* Zn8Ge8Sb15O in C2: HSEsol calculated band-gap energy 0.0 eV
* LaAs5 in P21/m, (100) surface: r²SCAN γ_surf 0.2 J/m2
* MgHgSn2P4 in I-4, start: r²SCAN: G₀W₀@r2SCAN lowest direct QP gap from one-shot GW starting from r2SCAN 1.38 eV, difference between the direct and fundamental band gaps (G0W0 from r2SCAN) 0.00 eV
* Cs2ZrTe3O12 in R-3m: r2SCAN+rVV10 bulk modulus K 124 GPa
* SnSeS in P21/c: HSE06 calculated band-gap energy 2.2 eV; vs experiment: SnSeS (alloy, P-3m1): band gap 1.59 eV (nanostructure, diffuse reflectance)
* Nb3Be2B2 in Immm: r²SCAN mass density 6.65 g/cc, energy relative to competing phases 18 meV per atom, crystal binding energy relative to isolated atoms 6.22 eV/atom, density of states at the Fermi level 0.31 per eV per atom
* Lu2RhAl4Si2(001) surface in I4/mmm: r²SCAN work function Φ 2.9 eV
* K2Zr(BO3)2 in R-3m: HSE06 calculated band-gap energy 5.3 eV
* CaNi5Si3 in Pnma: PBEsol bulk modulus K 161 GPa
* Bi7WSi8O28 in P1: r²SCAN bulk modulus K 94 GPa
* Ti2WO6 in P-31m: r2SCAN+U mass density 6.49 g/cc, energy relative to competing phases 56 meV per atom
* FeIrO4 in Cmmm: r2SCANh total magnetic moment per atom 0.0 μB/atom
* VTe4 in P4/mcc, compare: elements: RPBE volume calculated with the RPBE functional 31.58 Å³/atom, formation energy computed using the RPBE functional -0.144 eV/atom, maximum local magnetic moment (RPBE) 1.64 μ_B
* Sr16Sc7CrW8O48 in P-1: r2SCAN+U average volume per atom 13 Å³/atom
* Li2SnSe3 in Cc: HSE06 calculated band-gap energy 2.2 eV
* Au6InAl2(112) surface in I4/mmm: r2SCAN+rVV10 work function Φ 4.7 eV